Simulation summary

Calculations on neutral V_P in AsIn2P in P-4m2, tetragonal (32-atom supercell, elemental reference states) with PBE+D3 (remark: doubtful: it includes the strain energy of another functional's geometry) yield a defect formation enthalpy ΔH_f of 2.6 eV.

With RPBE, we obtain for the (0001) dhcp Au surface (thickness t = 7.2 Å) a computed VBM–CBM gap of 0.0 eV. In the lab, bulk Au (Fm-3m) shows a band gap of 0 eV (a metal, no gap).

Calculations on the (001) surface of beta-RuP4 in P-1 (11.6 Å film) with PBE (remark: doubtful: it includes the strain energy of another functional's geometry) yield a surface formation energy of 1.4 J/m².

With MS2, we obtain for In3P2As in Imm2 (remark: doubtful: it includes the strain energy of another functional's geometry) a formation enthalpy of -0.2 eV atom⁻¹.